{"compound": "BN", "space_group": "F-43m", "system": "[110] axis strained uniaxially by -3%", "method": "DFT-HSE06", "computed smallest direct gap [eV]": 10.08, "measured": "BN (hexagonal (layered), P63/mmc): smallest direct gap = 6.42 eV (film, 300 K, photocurrent excitation spectroscopy)"}
{"compound": "LiNbO2", "space_group": "P6_3/mmc", "method": "GW (G₀W₀@PBEsol)", "computed smallest direct gap [eV]": 2.466}
{"compound": "AlAs", "method": "DFT-PBEsol", "computed smallest direct gap [eV]": 1.896, "measured": "smallest direct gap = 3.14 eV (zincblende, 300 K, transmission)"}
{"compound": "cubic Rb2Se", "method": "DFT-r2SCAN", "computed smallest direct gap [eV]": 2.505}